Calculated properties

Compound	Space group	Method	Remark	Result	expt.
BaAl4Se7	Pc	HSE06	-	volume 27.0 Å³/atom	volume = 25.32 Å³/atom (93 K, diffraction)
Ni2In-type Co2Ge	-	PBEsol+DMFT at 600 K with a fixed double counting	-	magnetic ions' share of the states at the poorer edge of the gap by DMFT, taken as 0 if there is no gap or a wide band sets it 0.00 %	-
MgCN2	I-42d	HSE06	-	theoretical band gap 5.46 eV	-
CuAu-ordered InGaP2	P-4m2, #115	GW (G0W0 from HSE06)	-	theoretical band gap 1.99 eV	InGaP2 (phase not stated): band gap = 1.83 eV (p-type)
MAX-phase V2GaC	-	r2SCAN	-	shear modulus 133 GPa; Young's modulus 322 GPa	-
NaZnP	P4/nmm, #129	HSE06	-	theoretical band gap 1.77 eV	-
YVO3	Pnma	r2SCAN+rVV10	-	energy of formation -3.37 eV/atom	-
La2Ni7	R-3m, #166	r2SCAN	not an altermagnet	spin polarisation of a current along its best direction 0.00 %; largest altermagnetic splitting 0.00 eV; mean altermagnetic splitting 0.000 eV	-
Ca3Ta5O15	P4/mbm	r2SCAN	-	volume 12.9 Å³/atom	-
full-Heusler ScPd2Sn	-	r2SCAN+rVV10	-	net moment 0.00 μB/atom	-
Ba3La(CN2)2F5	Cm, #8	HSE06	-	energy of formation -2.42 eV/atom	-
LaMgAg	P-62m	r2SCAN	-	volume 26.3 Å³/atom	-